DFT results

As measured, Cu3Nb2O8 (P-1) has a band gap of 2.5 eV (film, 145 nm, 295 K, UV-vis absorption edge). Cu3Nb2O8 (space group P-1) was studied in HSE06 hybrid DFT, where its calculated E$_g$ (direct) equals 3.62 eV.

Within r2SCAN+rVV10, Pa$_2$GeS$_6$ (space group #58) is found to have a calculated E$_g$ (direct) of 1.22 eV and a calculated E$_g$ (with SOC) of 0.97 eV.

Within HSE06 hybrid DFT, the thallium nickel sulfide TlNiS (space group #14) is found to have a calculated E$_g$ (direct) of 0.62 eV, a calculated E$_g$ (with SOC) of 0.29 eV and a calculated minimum direct band gap with spin-orbit coupling of 0.56 eV.

the barium hafnium phosphide Ba$_4$HfP$_4$ (space group #218) was studied in r2SCAN+rVV10, where its calculated E$_g$ (direct) equals 1.41 eV and its calculated E$_g$ (with SOC) equals 1.38 eV.

Within HSE06 hybrid DFT, Na2SnGeBr6 (space group R3) is found to have a calculated E$_g$ (direct) of 3.18 eV, a calculated E$_g$ (with SOC) of 3.01 eV and a calculated minimum direct band gap with spin-orbit coupling of 3.01 eV.

the rubidium calcium tantalum oxide RbCa$_2$Ta$_3$O$_{10}$ (space group #123) was studied in GW (G0W0 from r2SCAN), where its calculated E$_g$ (direct) equals 4.78 eV, its Z factor at the valence band edge equals 0.76, its QP weight at the CBM equals 0.82, its calculated E$_g$ (with SOC) equals 4.28 eV and its calculated minimum direct band gap with spin-orbit coupling equals 4.72 eV.

Within r2SCAN meta-GGA, the lithium cobalt sulfide LiCoS$_4$ (space group #14) is found to have a calculated E$_g$ (direct) of 0.80 eV.

Within HSE06 hybrid DFT, CuAl2Se3I (space group Cm) is found to have a calculated E$_g$ (direct) of 2.44 eV, a calculated E$_g$ (with SOC) of 2.38 eV and a calculated minimum direct band gap with spin-orbit coupling of 2.41 eV.

Within HSE06 hybrid DFT, RbAuBrCl$_2$ (space group #12) is found to have a calculated E$_g$ (direct) of 1.23 eV, a calculated E$_g$ (with SOC) of 1.13 eV and a calculated minimum direct band gap with spin-orbit coupling of 1.21 eV.

Within HSE06 hybrid DFT, NH4TiOF3 (space group Pma2) is found to have a calculated E$_g$ (direct) of 4.57 eV and a calculated E$_g$ (with SOC) of 4.55 eV.

Within HSE06 hybrid DFT, C$_{11}$H$_{14}$N$_4$O$_9$Zn (space group #2) is found to have a calculated E$_g$ (direct) of 3.84 eV and a calculated E$_g$ (with SOC) of 3.84 eV.

Within HSE06 hybrid DFT, the thallium manganese indium bromide TlMnInBr$_6$ (space group #163) is found to have a calculated E$_g$ (direct) of 3.23 eV and a calculated E$_g$ (with SOC) of 2.96 eV.